Computed values

Task: estimate the MACE-MPA-0 (machine-learned potential) result for Na3AsS4 (P-421c, no. 114) (-1.2% biaxial strain in the (100) plane).
Answer: volume 22.3 Å³ per atom

Q: What does PBEsol give for CdZn3O4 (P3m1, no. 156)?
A: The volume is 12.8 Å³ per atom.

Task: estimate the MACE-MPA-0 (machine-learned potential) result for KZnF3 fluoroperovskite (-2.4% uniaxial strain along [001]).
Answer: volume 14.0 Å³ per atom
In the lab, unstrained KZnF3 (Pm-3m) shows a volume of 13.29 Å³/atom (diffraction).

Task: estimate the LDA result for SnCdS2 (P4mm) (at 1.5 GPa).
Answer: volume 21.1 Å³ per atom